Crystal & Space group & Case & observed & Method & Remark & Result \\
\hline
RhHf2 & I4/mcm & - & - & PET-MAD-S 1.6 (machine-learned potential) & without LO-TO splitting & top optical phonon 222 cm⁻¹ \\
rock-salt magnesium sulfide & Fm-3m & - & a = 5.2 Å (298 K, X-ray powder diffraction), density 2.68 g/cm³ (cubic, theoretical density) & GGA-PBEsol & - & lattice constant a 5.180 Å; density 2.694 g/cm³; mean distance to the nearest neighbour 2.590 Å; shortest distance from Mg to another atom 2.590 Å \\
Zn2SSe & P3m1 & - & - & Stillinger-Weber (force field) & without LO-TO splitting & top optical phonon 458 cm⁻¹ \\
AlGaIn4P6 & Pm & - & - & RPBE & - & theoretical smallest direct gap 0.938 eV \\
cubic titanium carbide & - & - & - & PW91 & - & density of states within about 0.2 eV of the Fermi level 0.150 states/eV per atom; mean Fermi velocity 5.668 10⁵ m/s \\
AlCrO2Cl2 & Pmm2 & under uniaxial strain of +1.5% in the [010] direction & - & LDA+U & - & volume 14.8 Å³ per atom \\
Cr2SbTe & P-6m2 & - & - & PET-OMat-S (machine-learned potential) & - & energy of formation 0.04 eV per atom \\
hexagonal potassium bismuthide & P6_3/mmc & in the unit cell of K3Sb & - & revPBE & - & theoretical smallest direct gap 0.191 eV \\
tin diselenide & I-42d & - & SnSe2 (P-3m1): volume 25.73 Å³/atom (diffraction) & r²SCAN & - & volume 32.4 Å³ per atom \\
Cu3NiW2Ti2 & I4mm & - & - & EAM (force field) & doubtful: it relaxed to a cell whose proportions differ from the given one's by over 8% & volume 14.4 Å³ per atom \\
ScGaO3 & R3 & - & - & optB88-vdW & - & volume 11.3 Å³ per atom \\
GaTlMg10 & C2 & biaxially strained by -4.5% in the (001) plane & - & LAK & - & density of states within about 0.4 eV of the Fermi level 0.344 states/eV per atom; mean in-plane stress, positive in tension -2.818 GPa \\
ordered ScGa0.5Al0.5O3 & R3 & - & - & MACE-MPA-0 (machine-learned potential) & without LO-TO splitting & top optical phonon 655 cm⁻¹ \\
ordered YGaAl0.5In0.5N3 & P1 & biaxially strained by +0.8% in the (001) plane & - & r²SCAN & - & theoretical smallest direct gap 2.539 eV \\
calcite-type titanium borate & R-3c & - & - & GGA-PBE & - & theoretical band gap 0.00 eV \\
InV2Nb & Ama2 & biaxially strained by -0.75% in the (001) plane & - & PET-OMat-S (machine-learned potential) & - & energy relative to the unstrained cell 1.151 meV/atom; mean in-plane stress, positive in tension -1.457 GPa \\